NaScTe2 [I4/mcm] by PBE → theoretical smallest direct gap 0.801 eV
MgCdZnO3 [Cm], +4.5% shear deformation between [010] and [001] by HSE03 → theoretical smallest direct gap 2.177 eV
H2Mg2SiO5 [Imm2], +2% equibiaxial strain in (001) by HSE06@PBE → theoretical smallest direct gap 6.438 eV
hexagonal Y2O3 [P-3m1], +2% equibiaxial strain in (11-20) by PBE+SOC → theoretical smallest direct gap 4.445 eV; vs lab value: unstrained Y2O3 (cubic bixbyite, Ia-3): optical gap 5.71 eV (powder, diffuse reflectance)
SnGeSSe [P21/m], -1.5% equibiaxial strain in (001) by HSE06@PBE → theoretical smallest direct gap 1.292 eV
Ga3P2As [P3m1], +1.8% shear deformation between [1-100] and [0001] by HSE06@PBE → theoretical smallest direct gap 2.077 eV
MgIn2SiO6 [P-6m2] by PBE → theoretical smallest direct gap 0.537 eV
InGa2Al2As5 [Cm], uniaxial [010] strain of +1% by PBE → theoretical smallest direct gap 0.551 eV
Ga2SeS, sheet, biaxial strain ε_∥ = +4% by HSE06@PBE → theoretical smallest direct gap 2.085 eV
B2NAs [P-4m2], -1% equibiaxial strain in (110) by GFN1-xTB (tight binding) → theoretical smallest direct gap 2.188 eV
GaAlAs2 [P3m1] by GW (G0W0 from PBE) → theoretical smallest direct gap 1.550 eV
Mo2S2TeSe [P3m1], uniaxial [11-20] strain of +1% by GLLB-SC → theoretical smallest direct gap 0.836 eV
SnSi3 [R3m], +1.5% equibiaxial strain in (0001), other strain components zero by HSE06 → theoretical smallest direct gap 0.514 eV
InScN2 [P3m1], uniaxial [1-100] strain of +2% by PBE0 → theoretical smallest direct gap 3.107 eV
Zr3HfO8 [P-4m2], +3% biaxial strain in the (110) plane by HSE06@PBE → theoretical smallest direct gap 6.065 eV
Al4Te2SeS [P3m1] by LDA → theoretical smallest direct gap 1.038 eV
Sb2S3, sheet by HSE06@PBE → theoretical smallest direct gap 2.165 eV
SiGe [P3m1] by GW (G0W0 from PBE) → theoretical smallest direct gap 1.329 eV
InSe, sheet by HSE06@PBE → theoretical smallest direct gap 2.075 eV
Na2GeO2 [P212121], constrained to the Na2SnO2 lattice by r2SCAN → theoretical smallest direct gap 3.017 eV
GeSi7C8 [Cm], constrained to the SnSi7C8 lattice by PBE0@PBE → theoretical smallest direct gap 3.850 eV
CuAu-ordered Ga2PAs [P-4m2], +2% biaxial strain in the (100) plane, other dimensions held by PBEsol → theoretical smallest direct gap 0.649 eV; vs lab value: GaP0.5As0.5 (alloy, F-43m): smallest direct gap 2.04 eV (polycrystal, 1e+17 carriers per cm³, 300 K, electroreflectance)
cubic SrF2 by HSE06 → theoretical smallest direct gap 8.879 eV
Li2TaNbO6 [R3], +3% equibiaxial strain in (0001) by HSE06@PBE → theoretical smallest direct gap 5.947 eV
WMo2Si6 [C222] by HSE06 → theoretical smallest direct gap 1.096 eV
MoS2, sheet, +1% uniaxial strain along a shortest lattice vector by non-SCC DFTB+LJ (tight binding) → theoretical smallest direct gap 1.587 eV
Y2Te2S [R-3m], constrained to the Bi2Te2S lattice by PBE+D3(BJ) → theoretical smallest direct gap 1.089 eV
W4S3Se5 [P3m1], +2% equibiaxial strain in (0001), other strain components zero by HSE06@PBE → theoretical smallest direct gap 1.136 eV
Pb2SSe [P3m1] by PBEsol0 → theoretical smallest direct gap 2.056 eV; vs lab value: PbS0.5Se0.5 (alloy, Fm-3m): band gap 0.33 eV (300 K)
BaFe2TiO6 [R3], uniaxial [0001] strain of +2% by HSEsol → theoretical smallest direct gap 2.942 eV, maximum site-projected spin moment 4.113 μB
GaAlSe3 [Pmn21] by r2SCAN → theoretical smallest direct gap 1.055 eV
InBiSb4Se6Te3, sheet, biaxial strain ε_∥ = +1.2% by PBE → theoretical smallest direct gap 0.908 eV